| compound | symmetry | case | theory | volume [Å3/atom] | experiment |
|---|---|---|---|---|---|
| BaSc2FeO6 | R-3 | - | r2SCAN | 13.3 | - |
| orthorhombic SnSi4C | Imm2 | under biaxial strain of -3.6% in the (001) plane | PET-OMAD-S (machine-learned potential) | 17.6 | - |
| CoN | F-43m | - | MACE-MPA-0 (machine-learned potential) | 9.5 | - |
| orthorhombic Be2ZnS2Se | Cmc21 | - | MACE-MPA-0 (machine-learned potential) | 17.2 | - |
| monoclinic strontium orthovanadate | C2/m | - | r2SCAN | 14.1 | Sr3V2O8 (R-3m): volume = 14.10 Å³/atom (diffraction) |
| tetragonal AgBiOSe | P4/nmm | - | SevenNet-l3i5 (machine-learned potential) | 19.5 | - |
| orthorhombic Li2HgGeS2Se2 | Fmm2 | under biaxial strain of -1% in the (001) plane | r2SCAN | 22.7 | - |
| orthorhombic Cu2ZnGeTe4 | Ama2 | - | r2SCAN | 27.5 | - |